HISS run on ordered Sc₀.₅In₀.₅N(112̄0) surface (space group #156), slab thickness = 8.9 Å finished: theoretical direct gap Eg,dir = 2.506 eV
DFT-HSE06 run on CuIn₂NiPd (space group #156), Ag incorporated on the Pd sublattice (AgPd) (next to 4 Cu, 4 In and 3 Ni), x_Ag = 25% finished: density of states N(E) averaged over approximately EF ± 0.4 eV = 0.347 states/eV per atom
WC run on Au₅Pd₄Sc(001) surface (space group #2), slab thickness = 6.1 Å (remark: doubtful: it includes the strain energy of another functional's geometry) finished: surface energy σ = 1.62 J/m2
DFT (LDA) run on InN₆Sc₅ (space group #47), neutral interstitial N (Nᵢ), relative to the pure elements, supercell of 48 atoms (remark: doubtful: it includes the strain energy of another functional's geometry) finished: energy of formation = 2.55 eV
rev-vdW-DF2 run on PdPtSi (space group #129), neutral Pt-on-Pd antisite (PtPd), 24 atoms/cell finished: density of states N(E) averaged over approximately EF ± 0.4 eV = 0.215 states/eV per atom
PBEsol+DMFT run on Al₄CoIr₅, (110) film, thickness ≈ 8 Å, Rh substituted for the outermost Co finished: largest persistent d-electron local moment in the paramagnet = 1.286 μ_B, largest instantaneous d-shell magnetic moment = 1.785 μ_B, quasiparticle mass enhancement = 1.579
DFT-PBEsol run on SSb₂SeTe, Sn incorporated on the Sb sublattice (SnSb) (site 4 of 6) in a sheet, 1 of 18 replaced (remark: doubtful) finished: work function φ = 5.31 eV
DFT-HSE06 run on Ba₂LaO₆Ru (space group #148) finished: theoretical largest eigenvalue gap in the neighborhood of the Fermi level = 2.273 eV, theoretical occupied-unoccupied gap = 2.273 eV, largest local spin magnetic moment μ_spin = 1.718 μ_B; vs observed: Ba2LaO6Ru (P-1): ordered moment = 1.96 μB (powder, for Ru, neutron diffraction)
DFT-PBEsol run on MoN₃Ta₂ (space group #187), As incorporated on the N sublattice (AsN) (next to 6 Ta), 1 of 12 replaced finished: density of states N(E) averaged over approximately EF ± 0.4 eV = 0.333 states/eV per atom
LAK run on LaYTl2S4 (space group P2/m), neutral La-on-Tl antisite (site 1 of 2), 32-atom cell (remark: doubtful) finished: net spin magnetisation per cell = 2 μ_B
PET-OMAD-S (machine-learned potential) run on Au (space group Im-3m), Zn substituting for Au, 1 in 54 finished: substitution energy E_sub = -0.53 eV
DFT-HSE06 run on Ti5NbC3 (space group C2/m), Hf substituting for Ti (site 2 of 4), 1 in 20 finished: density of states N(E) averaged over approximately EF ± 0.4 eV = 0.402 states/eV per atom
PET-OMAD-S (machine-learned potential) run on Nb₃PdS₆ (space group #148) (remark: without LO-TO splitting) finished: highest phonon wavenumber at q = 0 (without LO–TO splitting) = 365 1/cm
MS-PBEl run on As₂SSc₃(010) surface (space group #71), slab thickness = 8.0 Å finished: density of states N(E) averaged over approximately EF ± 0.2 eV = 0.289 states/eV per atom
RS-DDH run on HgS₄Te₂Zn₅ (space group #146), neutral vacant S site (VS) (site 2 of 2), 24 atoms/cell finished: theoretical largest eigenvalue gap in the neighborhood of the Fermi level = 1.773 eV, theoretical occupied-unoccupied gap = 1.773 eV
BLYP run on BaO₆PdSb(112̄0) surface (space group #149), slab thickness = 7.9 Å finished: density of states N(E) averaged over approximately EF ± 0.2 eV = 0.855 states/eV per atom
r2SCAN+D4 run on CaCu₂S₂(112̄0) surface (space group #164), slab thickness = 11.5 Å finished: theoretical direct gap Eg,dir = 1.590 eV
PET-OMat-S (machine-learned potential) run on Mn2FeSn (space group Cmcm) finished: isotropic shear modulus μ (Hill approximation) = 59.80 GPa, polycrystalline Young's modulus (Hill) = 139.7 GPa, ω_max(Γ) of the simulation cell = 262.8 1/cm, E_mix (ref. Mn₃Sn and Fe₃Sn, both P63/mmc) = 3.774 meV atom⁻¹, Voigt-Reuss-Hill Poisson ratio ν_VRH = 0.168, aggregate compressional wave velocity VP = 4.306 km s⁻¹
rev-vdW-DF2 run on CoPtSe₄ (space group #12), sheet, 2-layer stack finished: density of states N(E) averaged over approximately EF ± 0.2 eV = 0.645 states/eV per atom
DFT-PBEsol run on IrSi₃U(100) surface (space group #107), slab thickness = 4.1 Å finished: density of states N(E) averaged over approximately EF ± 0.2 eV = 1.467 states/eV per atom, spin polarization near EF = 71.10 %, largest local spin magnetic moment μ_spin = 1.828 μ_B
r2SCAN+D3(BJ) run on Pt₂RhRu₃(112̄0) surface (space group #156), slab thickness = 8.1 Å finished: work function φ = 4.80 eV
OFR2 run on Au₄SbSr (space group #216), neutral O interstitial defect (Oᵢ), relative to the pure elements, supercell of 24 atoms (remark: doubtful: it includes the strain energy of another functional's geometry) finished: energy of formation = -1.41 eV
DFT-HSE06 run on ordered LaAl₀.₂₅In₀.₇₅Se₂ (space group #8) finished: ΔEf = -1.55 eV/atom
DFT-r2SCAN run on Pd₄Te (space group #114) finished: density of states N(E) averaged over approximately EF ± 0.4 eV = 0.444 states/eV per atom, isotropic shear modulus μ (Hill approximation) = 27.90 GPa, polycrystalline Young's modulus (Hill) = 78.47 GPa, elastic modulus C11 = 175.2 GPa, elastic modulus C12 = 118.2 GPa, elastic modulus C13 = 130.1 GPa